First-principles data

According to HSE, K₂Mo₂O₇ [C2/m] has a calculated Eg^dir of 5.56 eV and a calculated fundamental gap including spin–orbit effects of 5.50 eV.
According to the study of doping limits (r2SCAN, against HSE06's band edges), Cs₂ZnTiTe₄ [Fddd] has an n-type Fermi-level limit below EC of 0.14 eV.
According to r²SCAN, NaBiSiO₅ [Pna2₁] has a magnetic moment per atom of 0.00 μ_B/atom.
At the an optimally tuned hybrid with spin-orbit coupling level, WTe₃O₁₂ [P-1] shows a calculated bandgap energy of 4.25 eV.
According to r²SCAN, a (10-17)-oriented surface of NdCuO₃ [R-3c] (remark: may be polar) has a surface energy γ of 1.47 J/m^2.
At the r²SCAN level, NaSiSe₂ [C2/m] shows a mass density of 3.10 g/cm³, an energy above the lowest-energy combination of other phases of -15 meV atom⁻¹ and an energy of cohesion of 3.59 eV/atom.
At the r²SCAN level, CeMoO4Cl [C2/m] shows a volume of 19.1 Å^3/atom. As measured, CeMoO4Cl (Pc) has a volume of 15.71 Å³/atom (297 K, diffraction).
According to GGA-PBEsol, Li2Co2Ga3 [I4/mmm] has a calculated bandgap energy of 0.00 eV.
At the r²SCAN level, Ti₈Ru₁₃Ge₇ [R3m] shows a volume of 13.9 Å^3/atom.
According to r²SCAN, YSi [Cmcm] has a shear modulus μ of 66 GPa and an elastic modulus (E) of 159 GPa.
According to a hydrogen-like model (on r2SCAN+rVV10's band mass), a La atom occupying a Mg lattice site in MgIn₂SnAs₄ [I-42m] (remark: a hydrogen-like estimate) has a HSE06 ionization energy of the deepest defect level, measured from the nearer band edge of 0.01 eV and a HSE06 lanthanum donor ionization energy of 0.01 eV.
According to DD-r2SCANH with spin-orbit coupling, downeyite (SeO₂) has a calculated bandgap energy of 6.15 eV.